Calculations on orthorhombic SnSeTe in I212121, No. 24 (lattice parameters set to GeSeTe values) with HSE06 yield an average nearest-neighbour interatomic distance of 2.597 Å and a ⟨dNN⟩ (Sn site, 4-fold coordination) of 2.628 Å. Calculations on a sheet of yttrium(III) iodide with PBEsol+U yield an ionization potential of 5.78 eV. Calculations on trigonal BaFePtO6 in P-31c, No. 163 (in the ferromagnetic phase) with r2SCAN yield a formation energy from the elements of -1.43 eV atom⁻¹. Calculations on TaAg3Al2 in P63/mmc with EAM (force field) (remark: doubtful: it relaxed to a cell whose proportions differ from the given one's by over 8%) yield a B0 of 91 GPa. With PBEsol, we obtain for Nb3Au in Pm-3n (-2.4% biaxial strain in the (001) plane) a volume of 16.8 Å³/atom. In the lab, unstrained Nb3Au (Pm-3n) shows a volume of 17.66 Å³/atom (diffraction). Calculations on Lu2O3 in Cmcm with MVS yield a hole eff. mass (directional harmonic avg.) of 1.141 m0. With HSE06, we obtain for trigonal B4P2BiSb in P3m1, No. 156 (remark: doubtful) a theoretical band gap of 0.21 eV. With HSE06, we obtain for orthorhombic Zr2Ru3CoSi2Ge in Amm2, No. 38 a formation energy from the elements of -0.66 eV atom⁻¹. Calculations on orthorhombic Mo3Pt3Co2 in Pmm2, No. 25 (shear strain of +3% between the [001] and [100] directions) with PBEsol yield an average nearest-neighbour interatomic distance of 2.584 Å, a shortest bond length from Mo to its first coordination sphere of 2.480 Å and a maximum distance from Mo to its first-shell neighbors of 2.909 Å. Calculations on hexagonal PbSi4O9 in P-6c2, No. 188 with HSE06 yield a theoretical band gap of 4.79 eV. Calculations on zircon lutetium orthovanadate with mBJ yield a theoretical band gap of 3.78 eV. As measured, it has a band gap of 3.87 eV (luminescence excitation spectra). Calculations on IrRhIn4 in P4/mmm with r2SCAN yield a density of 9.811 g/cm3, an average nearest-neighbour interatomic distance of 2.745 Å, an a of 4.488 Å, a c of 6.338 Å and a ⟨dNN⟩ (In site, 4-fold coordination) of 2.747 Å. With PET-OMAD-S (machine-learned potential), we obtain for monoclinic BaZnIn in C2/m, No. 12 a lowest Γ-point phonon frequency excluding acoustic modes (imaginary reported as negative) of 57.35 cm-1. Calculations on rhombohedral PbSrSTe in R3m, No. 160 with PET-MAD-S 1.6+D3(BJ) (machine-learned potential) yield a formation energy from the elements of -1.44 eV atom⁻¹. With HSE03, we obtain for tetragonal KLiCrO4 in I-4, No. 82 a theoretical min. direct gap of 4.376 eV. Calculations on rhombohedral GeBi2Se4 in R-3m, No. 166 with PET-OMat-S (machine-learned potential) (remark: without LO-TO splitting) yield a top zone-centre optical mode of 222 cm-1. Calculations on monoclinic C2H5N3O3 in Cc, No. 9 with HSE06+D3 yield a theoretical band gap of 4.63 eV. With GLLB-SC, we obtain for hexagonal RbTe in P-62m, No. 189 (under 2 GPa pressure) an electron effective mass m* of 0.21 m0. Calculations on tetragonal Sc2PtCu2 in I4/mmm, No. 139 with r²SCAN+SOC yield a D(E) averaged from about 0.2 eV below to about 0.2 eV above EF of 0.358 states/eV per atom. Calculations on orthorhombic SrMn3O4 in Cmmm, No. 65 with r2SCAN yield a D(E) averaged from about 0.2 eV below to about 0.2 eV above EF of 0.282 states/eV per atom, an electron spin polarization in an energy window around EF of -0.44 % and a maximum atom-resolved spin moment of 3.798 μB. Calculations on tetragonal Sr2Ag2NiO2Se2 in I4/mmm, No. 139 with MACE-MPA-0 (machine-learned potential) (remark: without LO-TO splitting) yield a top zone-centre optical mode of 469 cm-1. With r2SCAN, we obtain for orthorhombic NaTaO3 in Pnma (remark: doubtful: it includes the strain energy of another functional's geometry) a total energy with respect to the Fd-3m structure of -110.2 meV atom⁻¹. With HSE06, we obtain for triclinic ordered KSbS0.5Se1.5 in P1, No. 1 (under 8 GPa pressure) an electron effective mass m* of 0.31 m0. With PBEsol, we obtain for cubic manganese aluminum in Pm-3m, No. 221 (under uniaxial strain of -0.75% in the [111] direction) an a of 2.911 Å, a density of 5.517 g/cm3, an average nearest-neighbour interatomic distance of 2.505 Å, a shortest bond length from Al to its first coordination sphere of 2.505 Å, a maximum distance from Al to its first-shell neighbors of 2.526 Å and an average Poisson strain of 0.173 %. In experiments on unstrained MnAl (CsCl type, Pm-3m), a = 2.98 Å. In experiments on unstrained MnAl (τ (L1_0), P4/mmm), the density is 5.2 g/cm³.